Simulation summary

When Al1 Cr2 Fe1 in Pmmm (biaxially strained by +2.4% in the (001) plane) is calculated with optB88-vdW+SOC (remark: doubtful), the average DOS within approximately ±0.2 eV of the Fermi level is 0.866 states/eV per atom, the maximum local spin moment is 1.462 μB and the maximum absolute local orbital moment is 0.030 μB.
When Ir1 Li1 Se2 in R-3m is calculated with PBEsol, the elastic-constant Debye temperature TD is 226.5 K.
When Au1 In1 Pd2 in P4/mmm is calculated with PBEsol, the average DOS within approximately ±0.2 eV of the Fermi level is 0.297 states/eV per atom, the C11 is 162.0 GPa, the C12 is 173.5 GPa, the C13 is 145.5 GPa, the C33 is 227.0 GPa and the C44 is 65.79 GPa.
When Ca2 Mg1 Pd2 in Immm is calculated with MACE-MPA-0 (machine-learned potential), the volume is 23.1 A^3/atom.
When Cs2Al2P2S in C2/m (+2% biaxial strain in the (001) plane, other dimensions held) is calculated with HSE12s+SOC, the lowest zone-centre optic mode frequency (negative when imaginary) is 48.30 cm⁻¹.
When L21 VNi2Al is calculated with r²SCAN, the lowest zone-centre optic mode frequency (negative when imaginary) is 126.2 cm⁻¹.
We ran HSE06 on Ag2 Cl3 Cs1 in Immm and found that its a-axis lattice constant is 4.512 Å, its cell length b is 5.700 Å, its cell length c is 13.67 Å, its density is 4.298 g/cm3 and its mean nearest-neighbour distance is 2.789 Å.
When TiZrV2Si2 in I4mm is calculated with N12, the formation enthalpy is -0.88 eV per atom.
When La1 Li1 O2 in R-3m is calculated with PBEsol, the static dielectric constant ε0 is 14.5.
We ran HSE06 on Bi1 Ca1 H1 Zn1 in P3m1 and found that its computed band-gap energy is 1.12 eV.
When Au1 Co2 Fe2 Ti1 in Imm2 is calculated with TM (remark: doubtful), the net spin moment is 1.11 μB per atom.
We ran HSE06 on YSH in P63/mmc (-2% biaxial strain in the (11-20) plane) and found that its (11-20) out-of-plane strain is 0.965 %.
We ran PBEsol on Se3 Sn2 Sr1 in P-3m1 (keeping the CaSn2Se3 lattice) and found that its mean nearest-neighbour distance is 2.968 Å and its ⟨dNN⟩ (Sr site, 6-fold coordination) is 3.021 Å.
We ran HSE06 on CsK3H4 in I4/mmm (+1.6% biaxial strain in the (001) plane) and found that its computed band-gap energy is 3.60 eV.
When SrGaP in P3m1 is calculated with PBEsol, the C44 is 41.72 GPa, the Poisson's ratio (Hill) is 0.249, the polycrystalline longitudinal sound velocity is 4.496 km/s, the polycrystalline shear wave velocity is 2.598 km/s and the elastic-constant Debye temperature TD is 298.8 K.
We ran N12 on ScNbB2 in Amm2 and found that its average DOS within approximately ±0.2 eV of the Fermi level is 0.649 states/eV per atom and its average vF is 3.098 10⁵ m/s.
We ran PET-OMat-S (machine-learned potential) on As2 Ga1 In4 P3 in Imm2 and found that its elastic-constant Debye temperature TD is 280.2 K.
When Ac1 Na1 Sr2 Te4 in P2/m is calculated with PBEsol, the formation enthalpy is -1.53 eV per atom.
We ran r2SCAN+rVV10 on ZnCd2 in Fm-3m and found that its volume is 21.0 A^3/atom.
As measured, TaAs (I41md) has a highest zone-centre phonon of 261 cm⁻¹ (at room temperature, by polarised Raman scattering, on a single crystal). We ran r²SCAN on TaAs in P-62m (remark: without LO-TO splitting) and found that its highest optical phonon frequency at Γ is 282 cm⁻¹.
When Br6 Li1 Rb2 Rh1 in P-3m1 (+3% [11-20] uniaxial strain) is calculated with r²SCAN, the strain energy per atom is 1.793 meV per atom and the axial stress under uniaxial loading (tensile positive) is 0.598 GPa.
We ran r²SCAN on YCo2Sn in Fm-3m and found that its formation enthalpy is -0.19 eV per atom.
We ran r²SCAN on Ta2WSiC4 in P3m1 (-1.6% biaxial strain in the (0001) plane) and found that its a-axis lattice constant is 3.199 Å, its cell length c is 11.37 Å, its density is 10.25 g/cm3, its mean nearest-neighbour distance is 1.970 Å, its smallest first-neighbour distance of carbon is 1.901 Å and its maximum distance from C to its first-shell neighbors is 2.164 Å.
We ran r²SCAN on Ag2 Cd1 S2 Si1 Te2 in Fmm2 and found that its volume is 26.7 A^3/atom.
We ran LDA on Au1 Mo1 in Pmmn (keeping the TaAu lattice) (remark: doubtful) and found that its average vF is 3.462 10⁵ m/s.
We ran LDA on C1 Si5 in Imm2 and found that its average DOS within approximately ±0.2 eV of the Fermi level is 0.065 states/eV per atom.
We ran RPA@r2SCAN on As1 Cu4 Pd1 in F-43m and found that its formation enthalpy is 0.04 eV per atom.
When In5AlP6 in Pmm2 is calculated with r²SCAN, the computed band-gap energy is 1.35 eV.
We ran HSE06 on Al4BNAs4 in R3m and found that its computed minimum direct band gap is 0.404 eV and its directionally averaged hole effective mass (harmonic mean) is 0.253 mₑ.
We ran HSE06 on Au9 Ni2 Pt1 in C2/m (remark: doubtful) and found that its spin polarisation near the Fermi level is -7.66 % and its maximum local spin moment is 1.029 μB.
When In1 Sb1 V6 in Pm-3 is calculated with PET-OMat-S (machine-learned potential), the bulk modulus B0 is 146 GPa.
We ran rSCAN on As1 Ga1 Na1 in C2/m (at 1.5 GPa) and found that its volume is 22.4 A^3/atom.